Eu3S4 (I-43d): theory against experiment

### Lattice constant a
| source | value | notes |
|---|---|---|
| LDA | 8.305 Å | calculated |
| rev-vdW-DF2 | 8.503 Å | calculated |
| BEEF-vdW | 8.682 Å | calculated |
| GGA-PBEsol | 8.398 Å | calculated |
| optB86b-vdW | 8.493 Å | calculated |
| r²SCAN+D3 | 8.522 Å | calculated |
| GGA-PBE | 8.569 Å | calculated |
| vdW-DF3-opt2 | 8.483 Å | calculated |
| r²SCAN+D4 | 8.544 Å | calculated |
| HSE | 8.566 Å | calculated |
| r²SCANh | 8.583 Å | calculated |
| r²SCAN+rVV10 | 8.529 Å | calculated |
| PBE0 | 8.565 Å | calculated |
| r²SCAN | 8.576 Å | calculated |
| measured | 8.314 Å | diffraction |

### Curie-Weiss temperature
| source | value | notes |
|---|---|---|
| r²SCAN+U | 297 K | calculated |
| measured | 15 K | magnetic susceptibility |

### Curie temperature
| source | value | notes |
|---|---|---|
| r²SCAN+U | 260 K | calculated |
| measured | 3.8 K | single crystal, from thermal expansion anomaly, capacitive thermal expansion |